cubic In₄P₃N (space group P4̄3m) was studied in PET-MAD-S 1.6 (machine-learned potential), where its compression modulus equals 78 GPa. Within GGA-PBEsol, tetragonal HfZrO₄ (space group I4₁/a) is found to have a V/N of 10.9 Å3/atom. tetragonal FeCoNi (space group I4mm) was studied in MACE-MPA-0 (machine-learned potential), where its polycrystalline shear modulus in the Voigt-Reuss-Hill approximation equals 71.88 GPa, its Hill-averaged Young's modulus equals 189.4 GPa, its elastic stiffness constant C11 equals 299.1 GPa, its elastic stiffness constant C12 equals 70.50 GPa, its elastic stiffness constant C13 equals 141.6 GPa and its elastic stiffness constant C33 equals 251.7 GPa. Measurements on FeCoNi (fcc, Fm-3m) find a shear modulus of 62.1 GPa and a Young's modulus of 162.3 GPa (tensile test). A neutral iron-on-cobalt antisite defect (Fe_Co) in rhombohedral FeCoSi₄ (space group R3̄m) (24-atom cell, chemical potentials of the pure elements) was studied in r2SCAN meta-GGA (remark: doubtful: it includes the strain energy of another functional's geometry), where its energy of formation equals 1.05 eV. the rhombohedral CuZnSe₂(112̄0) surface (space group R3m) (slab thickness = 7.9 Å) was studied in r2SCAN+D3(BJ) (remark: doubtful: it includes the strain energy of another functional's geometry), where its E_surf equals 0.61 J/m^2. orthorhombic InGaP₂ (space group Pmn2₁) was studied in r2SCAN+rVV10, where its calculated largest E_g near the Fermi energy equals 1.432 eV and its calculated energy gap between occupied and unoccupied states equals 1.432 eV. In experiments on InGaP2 (alloy, F-43m), the band gap is 1.9 eV (295 K). Within GGA-PBEsol, the (110) surface of CoAgAl2 (space group P4/mmm) (4.0 Å film) is found to have an E_surf of 1.68 J/m^2. Within PBE+D3(BJ), a 2D slab of monoclinic Cd₂SbPS₆ (space group Cm) (layer count 2) is found to have a conduction-band effective mass of 0.21 m0. Within GGA-PBEsol, trigonal MgCdHgZnS₄ (space group P3) is found to have a hole effective mass m_h* harmonically averaged over directions of 0.362 m0 and a ΔH_mix relative to MgCd₂ZnS₄ (P3m1) and MgHg₂ZnS₄ (P3m1) of 0.079 meV/atom. Within PET-OMAD-S (machine-learned potential), monoclinic GaAlS₃ (space group Cm) is found to have an E_f of -0.85 eV/atom. Within GGA-PBE, the orthorhombic Ga₃Al₂As₅(100) surface (space group Imm2) (slab thickness = 6.1 Å) is found to have a calculated electronic band gap of 0.36 eV. When Al0.40Ga0.60As (alloy, F-43m) is measured, the band gap is 1.92 eV (film, 296 K, band-edge photoluminescence peak energy, composition by AES). Within r2SCAN meta-GGA, a neutral strontium-on-potassium antisite defect (Sr_K) in cubic KSrNbPO₆ (space group F4̄3m) (simulation box of 40 atoms) is found to have a mean outward NN displacement Δr around the defect of -0.035 angstrom and a max. displacement of host atoms of 0.035 angstrom. rhombohedral WSeTe (space group R3m) was studied in DFT-LDA, where its calculated minimum direct band gap equals 1.452 eV. Cd substituting for Al (site 3 of 4) in InAl4Sb5 (space group Cm) (1 in 12) was studied in GGA-PBE (remark: doubtful: it includes the strain energy of another functional's geometry), where its ΔE_sub equals 0.59 eV. the monoclinic Li₂HfO₃(100) surface (space group C2/m) (slab thickness = 14.0 Å) was studied in HSE06@PBE, where its calculated minimum direct band gap equals 6.373 eV. the monoclinic NaLiS₂(010) surface (space group C2/m) (slab thickness = 11.4 Å) was studied in HSE06@PBE, where its calculated minimum direct band gap equals 2.488 eV. Antimony at the selenium position (Sb_Se) (next to 3 In) in rhombohedral InGaSe₂ (space group R3m) (Sb doping level: 7.14%) was studied in PBE+D3(BJ), where its lattice parameter a equals 3.939 angstrom, its unit cell dimension c equals 23.96 angstrom, its average nearest-neighbor distance at the 3-coordinate dopant site equals 2.758 angstrom and its lattice volume change on a per-atom basis equals 0.736 %. Within r2SCAN meta-GGA, chlorine at the sulfur position (Cl_S) (site 1 of 2) in trigonal Pt₃S₂Se₄ (space group P3m1) (substituted fraction x = 1/8) (remark: doubtful: it includes the strain energy of another functional's geometry) is found to have a ΔE_sub of 0.39 eV. Within SevenNet-0 (machine-learned potential), the (11-20) surface of Al2PAs (space group R3m) (9.9 Å film) is found to have an E_surf of 0.70 J/m^2. Within WC, the (110) surface of TiTaRu2 (space group P4/mmm) (6.5 Å film) (remark: doubtful: it includes the strain energy of another functional's geometry) is found to have an E_surf of 2.70 J/m^2. Within GGA-PBEsol, a (001) film of TiGeSi (about 9 Å thick (on the ordered crystal's own axes), with Pd for the outermost Ge) is found to have a D(E) averaged from about 0.2 eV below to about 0.2 eV above E_F of 0.656 states/eV per atom. Germanium at the silicon position (Ge_Si) (next to 4 Hf and 4 Si) in ZrSi2-type HfSi₂ (Ge doping level: 12.5%) was studied in r2SCAN meta-GGA, where its D(E) averaged from about 0.4 eV below to about 0.4 eV above E_F equals 0.235 states/eV per atom. the monoclinic Mg₂HgZnSe₄(010) surface (space group Cm) (slab thickness = 10.5 Å) was studied in GGA-PBEsol, where its VBM depth below vacuum equals 5.89 eV. Within GGA-PBEsol, HfZr3O8 (space group Amm2) is found to have a lattice parameter a of 3.579 angstrom, a unit-cell parameter b of 7.155 angstrom, a unit cell dimension c of 10.33 angstrom, a ρ_calc of 7.285 g/cm^3, an avg. NN distance r_NN of 2.071 angstrom and a mean bond length at the Zr site for 4-fold coordination of 2.076 angstrom. AlGa3Sb2Bi2 (space group C2) was studied in HSE06 hybrid DFT (remark: doubtful: it includes the strain energy of another functional's geometry), where its ΔH_mix relative to Ga₂SbBi (I4̄2d) and Al₂SbBi (I4̄2d) equals 4.266 meV/atom. Within GGA-PBE, the (10-10) surface of Zn3Si2GeN6 (space group P31m) (9.4 Å film) is found to have a VBM depth below vacuum of 5.13 eV. Within PET-OMAD-S (machine-learned potential), K2Au8SnGe3 (space group Fmm2) is found to have a V/N of 21.6 Å3/atom. The (010) surface of Pb5SSe2Te2 (space group R3m) (8.8 Å film) was studied in HSE03, where its E_vac − E_CBM equals 3.56 eV. Ge3Si5 (space group Pm) was studied in DFT-LDA, where its calculated largest E_g near the Fermi energy equals 0.404 eV and its calculated energy gap between occupied and unoccupied states equals 0.404 eV. Within GGA-PBEsol, the rhombohedral In₄AlP₄As(112̄0) surface (space group R3m) (slab thickness = 8.3 Å) is found to have an E_surf of 0.65 J/m^2. the tetragonal MnFePdNi(110) surface (space group P4mm) (slab thickness = 7.6 Å) was studied in GGA-PBEsol, where its calculated electronic band gap equals 0.00 eV. Be4Se3S (space group P-43m) was studied in GGA-PBE, where its average electronic part of the relative permittivity equals 5.835, its long-wavelength index of refraction (isotropic average) equals 2.416 and its birefringence (n_e − n_o) equals 0.000.